crystal, space group, case, method, remark, result, experiment
Ti3Ni3GeSi2, P-62m, P = 12 GPa, LDA, -, density of states N(E) averaged over approximately E_F ± 0.2 eV 0.599 states/eV per atom, -
Sr2HfSnO6, P4/mmm, -, r2SCAN, -, CBM effective mass 0.33 m0, -
Hf2SiNb2N5, Immm, -, SevenNet-0 (machine-learned potential), -, Hill shear modulus 91.24 GPa; Hill Young's modulus E_H 234.2 GPa; Hill-averaged Poisson ratio 0.283; v_L (polycrystal) 5.495 km s⁻¹; v_t (polycrystal) 3.022 km s⁻¹; Debye temperature derived from elastic moduli 455.8 K, -
LuIn2Ga, P4/mmm, -, PBEsol, -, c13 52.80 GPa; c33 99.26 GPa; c44 35.01 GPa; Hill-averaged Poisson ratio 0.300; v_L (polycrystal) 3.468 km s⁻¹; v_t (polycrystal) 1.854 km s⁻¹, -
half-Heusler ZrCoSb, -, -, LDA, -, directionally averaged hole effective mass (harmonic mean) 1.196 m0, -
NbWS2Se2, -, "2D sheet, isotropic in-plane strain of +1.5%", GFN1-xTB (tight binding), -, density of states N(E) averaged over approximately E_F ± 0.2 eV 0.801 states/eV per atom; strain energy 4.297 meV atom⁻¹; mean in-plane 2D stress (positive = tensile) 1.313 N/m, -
K4BiAsO5, Amm2, -, MACE-MPA-0 (machine-learned potential), -, atomic volume 22.5 A^3/atom, -
HfTi3O8, Cmmm, +0.75% uniaxial deformation along [010], HSEsol, -, theoretical minimum direct band gap 3.561 eV, -
Ge2SSe, Pmn2_1, P = 1.5 GPa, rVV10, -, atomic volume 22.5 A^3/atom, -
CoPtNi2, R-3m, -, EAM (force field), -, c44 54.86 GPa; Hill-averaged Poisson ratio 0.353; v_L (polycrystal) 4.492 km s⁻¹; v_t (polycrystal) 2.141 km s⁻¹; Debye temperature derived from elastic moduli 314.2 K, -
MgNb2O6, P42/mnm, -, PBEsol, -, theoretical minimum direct band gap 2.274 eV, "MgNb2O6 (Pbcn): optical gap = 4.2 eV (single crystal, 15 K, optical absorption edge)"
TaNbP2, P-6m2, -, PBEsol, -, "mass density 8.973 g/cm³; average distance from each atom to its closest neighbor 2.521 Å; lattice constant a 3.288 Å; c 6.637 Å; ⟨d_NN⟩ (P site, 6-fold coordination) 2.521 Å", -
Ba4Fe3F14, P-62m, -, PBE+U, -, heat of formation -3.51 eV/atom, -
VTaCSi, R3m, -, MACE-MPA-0 (machine-learned potential), -, atomic volume 13.0 A^3/atom, -
TlTi5S8, C2/m, under biaxial strain of +2.4% in the (001) plane, r2SCAN, -, lattice constant a 18.25 Å; length of lattice vector b 3.514 Å; c 8.713 Å; mass density 4.312 g/cm³; average distance from each atom to its closest neighbor 2.497 Å; smallest first-neighbour distance of sulfur 2.395 Å, -
CaSe2, I4/mmm, -, PBE+D4, -, heat of formation -1.11 eV/atom, -
PtSSe, -, 2D sheet, r2SCAN, doubtful, WF 4.82 eV, -
Chevrel-phase Mo6PbS8, -, under biaxial strain of -1.2% in the (0001) plane, GFN1-xTB (tight binding), -, atomic volume 19.5 A^3/atom, unstrained Mo6PbS8 (R-3): volume = 18.63 Å³/atom (diffraction)
yavapaiite-type BaSnP2O8, -, "uniaxial ε_[010] = -4.5%, ε_⊥ = 0", HSE06, -, theoretical band gap 5.86 eV, "unstrained BaSnP2O8 (C2/m): optical gap = 3.65 eV (UV absorption edge, UV-Vis absorption)"
CoZnTe2, P-3m1, +0.75% uniaxial strain along [11-20], PBEsol, -, lattice constant a 4.201 Å; c 5.121 Å; mass density 8.010 g/cm³; average distance from each atom to its closest neighbor 2.609 Å; smallest first-neighbour distance of tellurium 2.657 Å; maximum distance from Te to its first-shell neighbors 2.837 Å, -
KLiTa2O6, R3, -, LDA, doubtful: it includes the strain energy of another functional's geometry, heat of formation -2.98 eV/atom, -
HfSn2TiO8, C2/m, -, PBEsol, -, lowest optical phonon frequency at Γ (imaginary shown as negative) 95.04 cm^-1; mean electronic dielectric constant ε_∞ 5.128; static refractive index n(0) averaged over directions 2.265, -
HfMo5CN5, P3m1, under biaxial strain of -3% in the (11-20) plane, r2SCAN, -, density of states N(E) averaged over approximately E_F ± 0.4 eV 0.386 states/eV per atom; strain energy 44.01 meV atom⁻¹; average in-plane stress (tensile positive) -23.39 GPa, -
zirconium orthogermanate, P2/c, -, rigid-ion Morse (force field), -, Hill shear modulus 59.55 GPa; Hill Young's modulus E_H 162.9 GPa; Hill-averaged Poisson ratio 0.367; v_L (polycrystal) 7.417 km s⁻¹; v_t (polycrystal) 3.396 km s⁻¹; Debye temperature derived from elastic moduli 494.8 K, -